Q: What does SCAN give for cubic LuCo (#221)?
A: The maximum local spin moment is 1.167 μB.

Task: estimate the HSE06 result for trigonal PbMoF6 (#149) (uniaxial strain ε = -3% along [0001]).
Answer: maximum local spin moment 1.727 μB, E_strain 1.436 meV per atom and uniaxial stress (tension positive) -0.922 GPa

Task: estimate the HSE06 result for orthorhombic AgTlMnTe2 (#22) (pressure: 1 GPa).
Answer: maximum local spin moment 4.420 μB

Q: What does HSE06 give for tetragonal SmOF (#129)?
A: The maximum local spin moment is 4.893 μB.

Task: estimate the r2SCAN result for trigonal CaInVF6 (#149) (uniaxial strain ε = +1% along [0001]).
Answer: maximum local spin moment 1.856 μB, E_strain -0.091 meV per atom and uniaxial stress (tension positive) 0.161 GPa

Task: estimate the LDA result for cubic Rb2MnFeC6N6 (#225).
Answer: maximum local spin moment 4.724 μB

Q: What does HSE06 give for Ti4S3SeTe4 (P3m1) (on the lattice of Mo4S3SeTe4)?
A: The maximum local spin moment is 0.925 μB.

Q: What does PBEsol+SOC give for Sr3Fe3Si2SbO14 (P321) (spins parallel)?
A: The maximum local spin moment is 3.933 μB and the maximum on-site orbital magnetic moment (absolute value) is 0.016 μB.
In experiments on Sr3Fe3Si2SbO14 (P321), the ordered moment is 4.31 μB (for Fe, 1.8 K, neutron powder diffraction).

Q: What does LDA+U give for tetragonal Pu2SOBr2 (#115)?
A: The maximum local spin moment is 4.716 μB.

Task: estimate the HISS result for rhombohedral Mn2CrGeS6 (#146) (+4.5% axial strain along [0001] at fixed cross-section).
Answer: maximum local spin moment 4.006 μB

Task: estimate the HSE06 result for trigonal Pu2O2S (#164) (uniaxial strain ε = +2.4% along [0001]).
Answer: maximum local spin moment 4.956 μB, E_strain 4.294 meV per atom and uniaxial stress (tension positive) 3.224 GPa

Q: What does HSE06 give for orthorhombic Ba3Mn2O5 (#71)?
A: The maximum local spin moment is 3.594 μB.

Task: estimate the r2SCAN result for tetragonal HgCr2O4 (#141) ((100) plane strained biaxially by -2%).
Answer: maximum local spin moment 2.417 μB and avg. in-plane stress (+ = tension) -4.833 GPa
Measurements on HgCr2O4 (Fd-3m) find an ordered moment of 1.74 μB (for Cr, assuming a single magnetic phase, at a low temperature, by neutron diffraction, on a polycrystal).

Task: estimate the PBEsol result for SrCaCu2F8 (I422) (on the lattice of SrCaAg2F8).
Answer: maximum local spin moment 0.702 μB

Task: estimate the LDA result for MnS (P42/mnm) (at 10 GPa).
Answer: maximum local spin moment 2.295 μB
Measurements on MnS (α, Fm-3m) at ambient pressure find an ordered moment of 5 μB (for Mn, 4.2 K).

Q: What does LDA (VWN) give for MnNiGe (P63/mmc) (spins up-up-down-down)?
A: The maximum local spin moment is 2.543 μB and the energy difference ΔE with respect to the FM-initialised solution is 26.05 meV per Mn atom.